Cd4As2I3 (Pa-3): calculated and measured properties

Volume. Calculations give 31.48 Å³/atom with r2SCAN meta-GGA, 31.23 Å³/atom with rev-vdW-DF2, 30.95 Å³/atom with AM05, 30.64 Å³/atom with r2SCAN+rVV10, 30.95 Å³/atom with vdW-DF3-opt2, 32.62 Å³/atom with DFT (PBE), 32.38 Å³/atom with rVV10, 30.23 Å³/atom with DFT (PBEsol), 31.87 Å³/atom with HSE06 hybrid DFT, 31.74 Å³/atom with PBE0, 28.97 Å³/atom with DFT-LDA, 30.58 Å³/atom with PBE+D3, 30.42 Å³/atom with OFR2 and 30.72 Å³/atom with r2SCAN+D3. In the lab it is 30.46 Å³/atom (diffraction).

Lattice constant a. Calculations give 13.29 Å with DFT (PBE), 13.7 Å with BLYP, 12.99 Å with OFR2, 12.91 Å with revPBE+D3, 13.17 Å with PBE0, 13.5 Å with revPBE, 12.78 Å with DFT-LDA, 13.06 Å with AM05, 12.88 Å with HSE06+D3, 13.14 Å with r2SCAN meta-GGA, 12.96 Å with DFT (PBEsol), 13.19 Å with HSE06 hybrid DFT, 13.01 Å with PBE+D3 and 13.04 Å with MS2. Measurements give 12.993 Å (single crystal, X-ray diffraction).